Simulation summary

GeBi4Te7 in P-3m1 by HSE03 → calculated E_g (direct) 0.636 eV [expt.: band gap 0.21 eV (powder, temperature dependence of resistivity in the intrinsic region)]
Ga4TeSeS2 in No. 156, +0.8% biaxial strain in the (0001) plane by HSE06@PBE → calculated E_g (direct) 1.046 eV
LaY3O6 in No. 8, +1.6% uniaxial strain along [001] by LDA → calculated E_g (direct) 4.102 eV
In2S3 in R-3c, +3% biaxial strain in the (11-20) plane by GGA-PBE → calculated E_g (direct) 0.451 eV [expt.: unstrained In2S3 (β, I41/amd): smallest direct gap 2.03 eV (300 K, optical)]
B3P2As in No. 119, +1% uniaxial strain along [100], other dimensions held by HSE06@PBE → calculated E_g (direct) 1.781 eV
matlockite-type PbFBr by PBE0 → calculated E_g (direct) 4.357 eV
Pb3ZrTi2O9 in Pm, +1.5% biaxial strain in the (001) plane by GGA-PBEsol → calculated E_g (direct) 2.232 eV
tetragonal perovskite BaTiO3 by GW (G0W0 from PBE) → calculated E_g (direct) 3.890 eV [expt.: smallest direct gap 3.13 eV (tetragonal, single crystal, 298 K, from k^2 extrapolation, optical absorption edge)]
Cs2S3 in No. 36, +5.4% shear strain between [010] and [001] by GGA-PBEsol → calculated E_g (direct) 1.344 eV
HfSnO4 in No. 65, on the lattice of HfGeO4 by PBE0@PBE → calculated E_g (direct) 6.081 eV
Bi2VAsO8 in I-4 by HSEsol → calculated E_g (direct) 3.652 eV
CdSe in P3221, on the lattice of HgSe by PBE+D3(BJ) (remark: doubtful: the gap is so narrow that the bands may be crossed or inverted) → calculated E_g (direct) 0.249 eV [expt.: unstrained CdSe (P63mc): band gap 1.7 eV (bulk)]